DFT results

compound; symmetry; observed; theory; remark; formation energy [eV per atom]
PtCuAl; Imma; -; PBEsol; -; -0.4
V₂FeCu₅; P4̄m2, no. 115; -; MACE-MPA-0 (machine-learned potential); -; 0.1
Cu₇Al; Fm3̄m, no. 225; -; PET-OMAD-S (machine-learned potential); -; -0.1
orthorhombic AgCNS; Pnnm; AgCNS (C2/c): formation enthalpy = 88 kJ/mol (298 K); r2SCAN; -; 0.2
Cs₂AuAs; Cmcm, no. 63; -; PBEsol; -; -0.5
Cd₂ZnO₂Cl₂; C2/m, no. 12; -; r2SCAN; -; -1.3
Ag3AlS4; I-42m; -; r2SCAN; -; -0.4
SrCa₃Mg₄; P4/mmm, no. 123; -; PBEsol; -; -0.1
Ca₄PSe₂Cl; I4/mmm, no. 139; -; SCAN+rVV10; -; -2.1
Mn₃Sn; Fm3̄m, no. 225; -; r²SCAN+rVV10; not the ground state; 0.0
C6H12Se2; P-1; -; PET-MAD-S 1.6 (machine-learned potential); doubtful: it includes the strain energy of another functional's geometry; -0.1
CoMn₂TiO₆; R3, no. 146; -; HSE06; -; -2.2
PtFeCo₆; Cmmm, no. 65; -; PBEsol; -; 0.0
BaSrTiS₄; I4mm, no. 107; -; SevenNet-l3i5 (machine-learned potential); -; -1.8
Sc4TaCd5; P4/mmm; -; rev-vdW-DF2; doubtful: it includes the strain energy of another functional's geometry; -0.1
Ru3CoNiAl5; P4mm; -; PBEsol; -; -0.6
Pb₃Nb₂HfO₉; P3̄m1, no. 164; -; HSE06; -; -2.1
Mg₃Cd₃Se₅Te; P3m1, no. 156; -; PBEsol; -; -0.8
Pb₃Zn₄S₅Se₂; R3m, no. 160; -; WC; doubtful: it includes the strain energy of another functional's geometry; -0.6
Ru₅InAl₄; P4/mmm, no. 123; -; MS0; doubtful: it includes the strain energy of another functional's geometry; -0.6
Nb6CrOsRu4; Immm; -; r2SCAN; -; -0.2
Sc₃As₄; I4̄3d, no. 220; -; PET-OMat-S (machine-learned potential); -; -0.9
Hg₈SeTe₇; R3m, no. 160; -; HSE06; doubtful: it includes the strain energy of another functional's geometry; -0.3
CuGaSb; I4mm, no. 107; -; rVV10; -; 0.2